How well do first-principles methods describe tetragonal zircon BiVO4?

Lattice constant c. Calculations give 6.545 Å with BLYP, 6.362 Å with LDA, 6.477 Å with PBE, 6.41 Å with PBE0, 6.41 Å with HSE06, 6.465 Å with rev-vdW-DF2, 6.432 Å with r2SCAN+D3, 6.485 Å with optB88-vdW, 6.398 Å with r2SCAN0, 6.368 Å with HSEsol, 6.459 Å with PBE+D3, 6.435 Å with r2SCAN+D4, 6.412 Å with PBEsol and 6.453 Å with r²SCAN. Experiment gives 6.458 Å (dreyerite, zircon type) and 6.463 Å (300 K, synchrotron powder XRD).

Lattice constant a. Calculations give 7.279 Å with r2SCAN+D4, 7.329 Å with PBE+D3, 7.31 Å with HSE06, 7.309 Å with r²SCAN, 7.398 Å with PBE, 7.348 Å with revTPSS, 7.222 Å with LDA, 7.377 Å with B3LYP, 7.24 Å with HSE06+D3, 7.303 Å with PBEsol, 7.285 Å with r2SCANh, 7.324 Å with vdW-DF3-opt2, 7.31 Å with PBE0 and 7.491 Å with RPBE. Measurements give 7.303 Å (diffraction), 7.307 Å, 7.3 Å (zircon) and 7.305 Å (300 K, synchrotron powder XRD).